Q: What does GGA-PBEsol give for Sn5Pb3Si2 (#44)?
A: The N(E) within ~0.2 eV of E_F is 0.161 states/eV per atom.

Task: estimate the TPSS result for HfTiV2N4 (#25) (+1.6% [001] uniaxial strain, lateral dimensions fixed).
Answer: N(E) within ~0.2 eV of E_F 0.609 states/eV per atom

Q: What does GGA-PBEsol give for Mo3RuCN (#44) (+1% [100] uniaxial strain, lateral dimensions fixed) (remark: doubtful: the average over energy may be far from the value at the Fermi level itself, and can even change the other way)?
A: The N(E) within ~0.2 eV of E_F is 0.666 states/eV per atom.

Q: What does rMS-RPBEl give for SrMnNiAs2 (#119)?
A: The N(E) within ~0.2 eV of E_F is 0.465 states/eV per atom, the spin polarisation in the vicinity of the Fermi level is 59.07 % and the highest spin moment of any atom is 3.305 Bohr magnetons.

Task: estimate the GGA-PBEsol result for YFe2 (Fd-3m).
Answer: N(E) within ~0.2 eV of E_F 0.954 states/eV per atom, spin polarisation in the vicinity of the Fermi level 0.65 % and highest spin moment of any atom 1.696 Bohr magnetons
As measured, it has an ordered moment of 1.77 μB (cubic, for Fe, from net magnetization and neutron Y moment).

Task: estimate the GGA-PBEsol result for CaAg2 (#74) (-1% isotropic strain within the (001) plane) (remark: doubtful: the k-mesh, or the interpolation on it, may be too coarse).
Answer: N(E) within ~0.2 eV of E_F 0.366 states/eV per atom

Q: What does optB88-vdW give for Sc2PdGa2 (#127)?
A: The N(E) within ~0.2 eV of E_F is 0.644 states/eV per atom.

Task: estimate the LDA result for Fe3CoPtNi (#99).
Answer: N(E) within ~0.2 eV of E_F 1.024 states/eV per atom, spin polarisation in the vicinity of the Fermi level -62.85 % and highest spin moment of any atom 2.770 Bohr magnetons

Task: estimate the GAM result for YTi2Ir2 (I4/mmm).
Answer: N(E) within ~0.2 eV of E_F 1.008 states/eV per atom

Q: What does BLYP give for SnGe3Pb6 (#119) (+3% biaxial strain parallel to (001), zero out-of-plane strain)?
A: The N(E) within ~0.2 eV of E_F is 0.255 states/eV per atom.

Q: What does GGA-PBEsol give for InAlPSb (#11)?
A: The N(E) within ~0.2 eV of E_F is 0.295 states/eV per atom.

Q: What does r2SCAN+rVV10 give for PtCo5 (P-62m)?
A: The N(E) within ~0.2 eV of E_F is 0.756 states/eV per atom, the spin polarisation in the vicinity of the Fermi level is -64.13 %, the highest spin moment of any atom is 1.940 Bohr magnetons and the orbital magnetic moment of the most magnetic element is 0.085 Bohr magnetons.

Task: estimate the GGA-PBEsol result for BaCa2Ag2Ga2 (R-3m) (on the lattice of BaCa2Zn2Ga2).
Answer: N(E) within ~0.2 eV of E_F 0.847 states/eV per atom

Q: What does MS-B86bl give for Re5Al (#65)?
A: The N(E) within ~0.2 eV of E_F is 0.949 states/eV per atom.

Q: What does r²SCAN give for CeSi2 (#141)?
A: The N(E) within ~0.2 eV of E_F is 1.488 states/eV per atom.

Q: What does LDA (VWN) give for B2 TiAu (under an applied pressure of 2.5 GPa)?
A: The N(E) within ~0.2 eV of E_F is 1.798 states/eV per atom, the average band velocity magnitude at E_F is 2.562 10⁵ m/s and the highest spin moment of any atom is 0.050 Bohr magnetons.
In the lab, TiAu (Pmma) shows an ordered moment of 0.15 μB (for Ti, at 2 K, by neutron diffraction, on a polycrystal).

Q: What does MS2 give for CaFe2C2 (#139) (under an applied pressure of 6 GPa)?
A: The N(E) within ~0.2 eV of E_F is 0.520 states/eV per atom.

Task: estimate the r²SCAN result for SbAl4PAs4 (#44) (under an applied pressure of 6 GPa).
Answer: N(E) within ~0.2 eV of E_F 0.271 states/eV per atom

Q: What does HSE give for Mg4Rh2PtAu (#166)?
A: The N(E) within ~0.2 eV of E_F is 0.125 states/eV per atom.

Task: estimate the rVV10 result for Co5CuAl4 (#123) (under an applied pressure of 10 GPa).
Answer: N(E) within ~0.2 eV of E_F 0.661 states/eV per atom, spin polarisation in the vicinity of the Fermi level -26.98 % and highest spin moment of any atom 0.298 Bohr magnetons

Task: estimate the TM result for Rb3N (#221).
Answer: N(E) within ~0.2 eV of E_F 1.629 states/eV per atom and average band velocity magnitude at E_F 1.540 10⁵ m/s

Task: estimate the HSE12s result for TiOsFeAl (#216) (+2.4% isotropic strain within the (001) plane).
Answer: N(E) within ~0.2 eV of E_F 0.208 states/eV per atom, spin polarisation in the vicinity of the Fermi level 90.05 % and highest spin moment of any atom 3.352 Bohr magnetons

Q: What does GGA-PBEsol give for TiV2TaC4 (#10)?
A: The N(E) within ~0.2 eV of E_F is 0.439 states/eV per atom.

Q: What does HSE give for Lu5Se4P (I4/mmm)?
A: The N(E) within ~0.2 eV of E_F is 0.309 states/eV per atom.

Q: What does r2SCAN+SOC give for LaZnGa (Ima2)?
A: The N(E) within ~0.2 eV of E_F is 0.378 states/eV per atom and the energy per atom referenced to the Imm2 structure is 7.23 meV/atom.

Q: What does r²SCAN give for VRu2MoN4 (P3m1)?
A: The N(E) within ~0.2 eV of E_F is 0.639 states/eV per atom.

Q: What does r²SCAN give for Nb3V3Fe2 (C2/m)?
A: The N(E) within ~0.2 eV of E_F is 0.637 states/eV per atom and the E_rel (reference: Fmmm ordering, 75% unlike pairs) is -22.5 meV/atom.

Task: estimate the GGA-PBEsol result for RhNi7 (#225) (-2.4% isotropic strain within the (001) plane).
Answer: N(E) within ~0.2 eV of E_F 1.690 states/eV per atom, spin polarisation in the vicinity of the Fermi level -59.47 %, highest spin moment of any atom 0.756 Bohr magnetons, magnetocrystalline anisotropy energy (positive for an easy axis) -0.017 meV/atom, MAE density (easy axis if positive) -0.255 MJ/m³ and orbital magnetic moment of the most magnetic element 0.044 Bohr magnetons

Q: What does rSCAN give for Sn3S4Te2 (#156)?
A: The N(E) within ~0.2 eV of E_F is 0.230 states/eV per atom.

Q: What does LDA give for hexagonal epsilon-NbN (optimized at 1.5 GPa from an initial P63/mmc cell)?
A: The N(E) within ~0.2 eV of E_F is 0.570 states/eV per atom.

Q: What does BEEF-vdW give for Pd2CuAl (#225)?
A: The N(E) within ~0.2 eV of E_F is 0.423 states/eV per atom and the average band velocity magnitude at E_F is 7.420 10⁵ m/s.

Q: What does MS0 give for Ti2V2C3 (#160) (under an applied pressure of 12 GPa) (remark: doubtful: the average over energy may be far from the value at the Fermi level itself, and can even change the other way)?
A: The N(E) within ~0.2 eV of E_F is 0.369 states/eV per atom.